A (110) film of ScS (about 9 Å thick) was studied in LDA, where its electron work function equals 3.29 eV.

The (101̄0) face of trigonal CoAgSb₂ (space group P3̄m1, no. 164) (10.4 Å film) was studied in GGA-PBEsol, where its electron work function equals 4.51 eV.

Within LDA, a (001) film of PdAu (about 12 Å thick ({111} on the underlying cubic axes), with Pt for the outermost Pd) is found to have an electron work function of 6.04 eV.

The (001) face of FeB-type TiSi (12.4 Å film) was studied in GGA-PBE, where its electron work function equals 4.06 eV.

Within r2SCAN+D3(BJ), the (100) surface of Cu3Se2 (space group P-421m) (12.5 Å film) is found to have an electron work function of 5.61 eV.

The (110) surface of TiTaGe2Si2 (space group F222) (8.4 Å film) was studied in GGA-PBEsol, where its electron work function equals 4.26 eV.

The (111) surface of W (space group Im-3m) (3.6 Å film) was studied in GGA-PBEsol, where its electron work function equals 4.32 eV. As measured, it has a work function of 4.45 eV (bcc, single crystal, (111) face, contact potential difference).

A sheet of MoTe2 (space group P21/m) (1 layer) was studied in r2SCAN+D3(BJ), where its electron work function equals 4.66 eV. In experiments on MoTe2 (1T' (monoclinic), P21/m), the work function is 4.5 eV (film, UPS).

The (112̄0) face of rhombohedral ZrNbCN (space group R3m, no. 160) (4.8 Å film) was studied in GGA-PBEsol, where its electron work function equals 3.57 eV.

Substitutional In on the Sn site (In_Sn) in a sheet of SnO (12.5% In) was studied in GGA-PBEsol, where its electron work function equals 4.70 eV.

The (110) face of tetragonal ScHfCu₂ (space group P4/mmm, no. 123) (9.0 Å film) was studied in GGA-PBE, where its electron work function equals 3.72 eV.

The (010) face of orthorhombic ZrPtSi₂ (space group Pmc2₁, no. 26) (6.9 Å film) was studied in GGA-PBEsol, where its electron work function equals 3.06 eV.

Within r²SCAN, the (001) face of orthorhombic CoWP (space group Pnma, no. 62) (13.4 Å film) is found to have an electron work function of 4.31 eV.

Within LDA, the (100) face of orthorhombic CGeSi₄ (space group Imm2, no. 44) (7.2 Å film) is found to have an electron work function of 4.99 eV.

Within GGA-PBEsol, the (010) face of orthorhombic PtNiGeSi (space group Pmc2₁, no. 26) (17.7 Å film) is found to have an electron work function of 4.79 eV.

Within GGA-PBE, the (001) face of cubic GdN (space group Fm3̄m, no. 225) (15.0 Å film) (remark: doubtful) is found to have an electron work function of 2.82 eV.